Q: What does MVS give for TiFe$_{2}$Co$_{2}$Au [Imm2] (+2% biaxial strain in the (001) plane) (remark: doubtful)?
A: The net moment is 1.24 μB/atom.

Task: estimate the PBEsol result for magnesium hexafluorogermanate [Fm-3m].
Answer: lowest optical phonon at the zone centre (negative if imaginary) -52.39 cm⁻¹, mean electronic relative permittivity 1.959, long-wavelength refractive index (mean over directions) 1.399 and birefringence (extraordinary less ordinary index) 0.000

Q: What does CHGNet 0.3.0 (machine-learned potential) give for Ta$_{2}$Pd [P4/nmm] (at 2 GPa)?
A: The volume is 17.1 Å³/atom.

Task: estimate the r2SCAN result for AgPtCuAl [Pmmm].
Answer: density of states within about 0.4 eV of the Fermi level 0.336 states/eV per atom and highest zone-centre vibration of the computed cell 263.4 cm⁻¹

Q: What does PBEsol give for Eu$_{2}$SeTe [Pmmn]?
A: The net moment is 3.48 μB/atom.

Q: What does LDA give for Ti$_{4}$IrAu [P4/mmm]?
A: The volume is 15.4 Å³/atom.

Task: estimate the sX-LDA result for KYTe$_{2}$ [P-3m1].
Answer: calculated smallest direct gap 2.217 eV

Task: estimate the LDA result for Li4BaSb2 [R-3m].
Answer: hole mass (harmonic mean over directions) 0.317 m_e

Q: What does HSE06 give for Ge$_{2}$STe [Cm]?
A: The calculated smallest direct gap is 0.800 eV.

Task: estimate the r2SCAN result for Pd$_{5}$Pt$_{3}$Si$_{4}$ [I-42m].
Answer: calculated band gap 0.00 eV

Q: What does LDA give for tetragonal scheelite BiVO4 [I41/a]?
A: The volume is 12.2 Å³/atom.
When BiVO4 (Pbcn) is measured, the volume is 13.51 Å³/atom (diffraction).

Task: estimate the optB88-vdW result for Zr$_{2}$VZn [P4/mmm].
Answer: density of states within about 0.2 eV of the Fermi level 1.322 states/eV per atom and mean Fermi velocity 2.761 10⁵ m/s

Task: estimate the r2SCAN result for Cu$_{2}$AlBSe$_{4}$ [I-4].
Answer: lowest optical phonon at the zone centre (negative if imaginary) 69.25 cm⁻¹

Q: What does LDA give for CaCo$_{2}$SiSb [I4mm] (+2.4% biaxial strain in the (001) plane)?
A: The density of states within about 0.2 eV of the Fermi level is 0.794 states/eV per atom.

Task: estimate the Hartree-Fock result for SnTaNbO$_{6}$ [Cm] (+1% biaxial strain in the (001) plane, other dimensions held) (remark: doubtful: it relaxed to a cell whose proportions differ from the given one's by over 8%).
Answer: energy relative to the unstrained cell 2.206 meV/atom and mean in-plane stress, positive in tension 2.046 GPa

Task: estimate the MS1 result for BaLaCuO4 [I4mm].
Answer: density of states within about 0.2 eV of the Fermi level 0.268 states/eV per atom